Simulation summary

Task: estimate the HSE result for substitutional gold on the cadmium site in orthorhombic CdHg3S4 (space group Pmn21, No. 31) (1 out of 4).
Answer: calculated largest Eg near the Fermi energy 0.438 eV and calculated highest occupied to lowest unoccupied eigenvalue gap 0.000 eV

Q: What does DD-r2SCANH give for tetragonal K2Mg2AsBi (space group P4mm, No. 99)?
A: The calculated largest Eg near the Fermi energy is 1.685 eV and the calculated highest occupied to lowest unoccupied eigenvalue gap is 1.685 eV.

Task: estimate the GGA-PBEsol result for substitutional niobium on the silicon site in chalcopyrite magnesium silicon diphosphide (space group I-42d, No. 122) (1 out of 10).
Answer: calculated largest Eg near the Fermi energy 0.819 eV and calculated highest occupied to lowest unoccupied eigenvalue gap 0.246 eV
Measurements on undoped MgSiP2 (chalcopyrite, I-42d) find a band gap of 2.34 eV (UV-vis-NIR transmittance).

Task: estimate the GGA-PBEsol result for substitutional tungsten on the zinc site in ilmenite-type zinc metagermanate (1 out of 8) (remark: doubtful: the moment doesn't fit the electron count, so bands are partly filled on this k-mesh).
Answer: calculated largest Eg near the Fermi energy 2.163 eV and calculated highest occupied to lowest unoccupied eigenvalue gap 0.000 eV

Task: estimate the HSE result for SrYCuSeTe2 (space group Cmcm).
Answer: calculated largest Eg near the Fermi energy 1.382 eV and calculated highest occupied to lowest unoccupied eigenvalue gap 1.382 eV

Task: estimate the GGA-PBEsol result for substitutional bromine on the tellurium site (next to 1 Bi and 5 Sb) in a sheet of BiSb3Se4Te2 (1 out of 4).
Answer: calculated largest Eg near the Fermi energy 0.361 eV and calculated highest occupied to lowest unoccupied eigenvalue gap 0.000 eV

Task: estimate the GGA-PBEsol result for substitutional sulfur on the oxygen site (6-fold site) in tetragonal K3NO3 (space group I4cm, No. 108) (1 out of 12).
Answer: calculated largest Eg near the Fermi energy 1.785 eV and calculated highest occupied to lowest unoccupied eigenvalue gap 0.420 eV

Task: estimate the GGA-PBEsol result for a neutral vacant tellurium site (site 6 of 6) in triclinic Mg2CdZn3Te6 (space group P1, No. 1) (24-atom host supercell).
Answer: calculated largest Eg near the Fermi energy 1.408 eV and calculated highest occupied to lowest unoccupied eigenvalue gap 1.408 eV

Q: What does r²SCAN give for substitutional tin on the arsenic site in orthorhombic Na3AlAs2 (space group Ibam, No. 72) (1 out of 16)?
A: The calculated largest Eg near the Fermi energy is 0.711 eV and the calculated highest occupied to lowest unoccupied eigenvalue gap is 0.290 eV.

Q: What does DSH give for substitutional cadmium on the zinc site in tetragonal Mg2HgZnTe4 (space group P-4m2, No. 115) (1 out of 4)?
A: The calculated largest Eg near the Fermi energy is 2.201 eV and the calculated highest occupied to lowest unoccupied eigenvalue gap is 2.201 eV.

Q: What does HSE give for substitutional potassium on the rubidium site in monoclinic RbBS3 (space group P21/c, No. 14) (1 out of 8)?
A: The calculated largest Eg near the Fermi energy is 3.483 eV and the calculated highest occupied to lowest unoccupied eigenvalue gap is 3.483 eV.

Task: estimate the HSE result for tetragonal BaSrW2O8 (space group I-4m2, No. 119).
Answer: calculated largest Eg near the Fermi energy 6.201 eV and calculated highest occupied to lowest unoccupied eigenvalue gap 6.201 eV

Q: What does HSE give for rhombohedral K3Cu3P2 (space group R-3m, No. 166)?
A: The calculated largest Eg near the Fermi energy is 2.109 eV and the calculated highest occupied to lowest unoccupied eigenvalue gap is 2.109 eV.

Task: estimate the HSE result for substitutional gallium on the indium site in hexagonal gadolinium indate (1 out of 6).
Answer: calculated largest Eg near the Fermi energy 3.547 eV, calculated highest occupied to lowest unoccupied eigenvalue gap 3.547 eV, total magnetic moment per cell 42 μ_B and largest local magnetic moment (spin contribution) 6.939 μ_B

Q: What does GGA-PBEsol give for a neutral magnesium antisite on the silicon site in tetragonal MgAg2SiS4 (space group I-42m, No. 121) (32-atom host supercell) (remark: doubtful: the moment doesn't fit the electron count, so bands are partly filled on this k-mesh)?
A: The calculated largest Eg near the Fermi energy is 1.420 eV and the calculated highest occupied to lowest unoccupied eigenvalue gap is 0.000 eV.

Task: estimate the GW (G0W0@r2SCAN) result for cubic BaLa2O4 (space group Fd-3m, No. 227).
Answer: calculated largest Eg near the Fermi energy 4.752 eV and calculated highest occupied to lowest unoccupied eigenvalue gap 4.752 eV

Q: What does DFT-LDA give for Cl substituting for O in AgNCO (space group Cmcm) (8.33% Cl)?
A: The calculated largest Eg near the Fermi energy is 1.761 eV and the calculated highest occupied to lowest unoccupied eigenvalue gap is 0.000 eV.
Measurements on undoped AgNCO (Cmcm) find an optical gap of 4.0 eV (optical).

Task: estimate the DD-r2SCANH result for substitutional titanium on the bismuth site (6-fold site) in trigonal Bi2Se2ClI (space group P3m1, No. 156) (1 out of 8) (remark: doubtful).
Answer: calculated largest Eg near the Fermi energy 1.676 eV

Task: estimate the PBE0 result for a neutral germanium antisite on the tin site (site 1 of 2) in monoclinic Sn2Ge6Se7Te (space group Pm, No. 6) (32-atom host supercell).
Answer: calculated largest Eg near the Fermi energy 1.827 eV and calculated highest occupied to lowest unoccupied eigenvalue gap 1.827 eV

Task: estimate the DFT-LDA result for a neutral Al interstitial in Ga3Al4P7 (space group R3) (28-atom cell).
Answer: calculated largest Eg near the Fermi energy 0.785 eV and calculated highest occupied to lowest unoccupied eigenvalue gap 0.000 eV

Task: estimate the HSE result for substitutional boron on the oxygen site in cubic magnesium dioxide (3.12% B-doped).
Answer: calculated largest Eg near the Fermi energy 3.384 eV, calculated highest occupied to lowest unoccupied eigenvalue gap 0.000 eV, total magnetic moment per cell 1 μ_B and largest local magnetic moment (spin contribution) 0.132 μ_B
When MgO2 (Pa-3) is measured, the optical gap is 4.41 eV (nanostructure, UV-Vis absorption).

Task: estimate the r2SCAN+D3(BJ) result for Sb substituting for Te (site 3 of 3) in Ag2SnTe3 (space group Cc) (16.7% Sb).
Answer: calculated largest Eg near the Fermi energy 0.282 eV and calculated highest occupied to lowest unoccupied eigenvalue gap 0.000 eV
Experiment gives undoped Ag2SnTe3 (phase not stated) a band gap of 0.08 eV (thermal gap, transport).

Task: estimate the HSE result for substitutional selenium on the silicon site in zircon-type ZrSiO4 (1 out of 6).
Answer: calculated largest Eg near the Fermi energy 4.439 eV and calculated highest occupied to lowest unoccupied eigenvalue gap 4.439 eV
Experimentally, undoped ZrSiO4 (I41/amd) has a band gap of 7.1 eV (estimate from synchrotron-excited luminescence spectra).

Q: What does HSE give for monoclinic K2Li3I5 (space group C2/m, No. 12)?
A: The calculated largest Eg near the Fermi energy is 4.913 eV and the calculated highest occupied to lowest unoccupied eigenvalue gap is 4.913 eV.